Within r²SCAN, HfTaC (space group No. 156) is found to have an average volume per atom of 15 Å^3/atom. Zn$_{2}$Ga$_{2}$S$_{5}$ (space group No. 1) was studied in r²SCAN, where its average volume per atom equals 21 Å^3/atom. K$_{2}$Ba$_{3}$O$_{4}$ (space group No. 166) was studied in r²SCAN, where its average volume per atom equals 21 Å^3/atom. Y$_{4}$Te$_{4}$I (space group No. 87) was studied in r²SCAN, where its average volume per atom equals 32 Å^3/atom. Zr$_{7}$WN$_{8}$ (space group No. 225) was studied in r²SCAN, where its average volume per atom equals 12 Å^3/atom. Within r²SCAN, WC (space group No. 194) is found to have an average volume per atom of 10 Å^3/atom. When WC (P-6m2) is measured, the volume is 10.32 Å³/atom (diffraction). Within HSE06, B$_{3}$As$_{2}$O$_{6}$F$_{3}$ (space group No. 167) is found to have an average volume per atom of 17 Å^3/atom. Within PBEsol, LiCaCu$_{2}$Al$_{2}$ (space group No. 65) is found to have an average volume per atom of 17 Å^3/atom. Within r²SCAN, LaCo2B2 (space group I4/mmm) is found to have an average volume per atom of 13 Å^3/atom. Within r²SCAN, Sr$_{3}$Ag$_{2}$Ga$_{9}$ (space group No. 71) is found to have an average volume per atom of 21 Å^3/atom. Within HSEsol, Sr8ZnIn14GeSe16S16 (space group Pm) is found to have an average volume per atom of 27 Å^3/atom. Within r²SCAN, Pd$_{5}$S (space group No. 87) is found to have an average volume per atom of 16 Å^3/atom. Sc$_{2}$TeSe$_{2}$ (space group No. 166) was studied in r2SCAN+rVV10, where its average volume per atom equals 26 Å^3/atom. Within r²SCAN, Tl$_{3}$Hf$_{4}$Zr$_{2}$N$_{4}$ (space group No. 187) is found to have an average volume per atom of 16 Å^3/atom. Within r²SCAN, Ba$_{3}$Lu$_{3}$IrO$_{9}$ (space group No. 146) is found to have an average volume per atom of 15 Å^3/atom. Within LDA, Rh$_{5}$Cd$_{2}$B$_{2}$As (space group No. 127) is found to have an average volume per atom of 13 Å^3/atom. SrCu$_{2}$O$_{4}$ (space group No. 65) was studied in HSE06, where its average volume per atom equals 14 Å^3/atom. Within r²SCAN, SrO$_{2}$ (space group No. 15) is found to have an average volume per atom of 15 Å^3/atom. Measurements on SrO2 (I4/mmm) find a volume of 13.76 Å³/atom (diffraction). VNi$_{20}$Al$_{2}$B$_{6}$ (space group No. 225) was studied in r²SCAN, where its average volume per atom equals 10 Å^3/atom. Lu2Mg7Sn (space group P4/mmm) was studied in r²SCAN, where its average volume per atom equals 24 Å^3/atom. HoBeSi (space group No. 109) was studied in r²SCAN, where its average volume per atom equals 17 Å^3/atom. Sc$_{2}$HfWReOs$_{3}$ (space group No. 160) was studied in r²SCAN, where its average volume per atom equals 16 Å^3/atom. Within r²SCAN, Ca$_{5}$In$_{2}$Te$_{6}$ (space group No. 166) is found to have an average volume per atom of 33 Å^3/atom. Within r2SCANh, Cs$_{3}$AgCu$_{2}$Te$_{2}$S (space group No. 63) is found to have an average volume per atom of 41 Å^3/atom.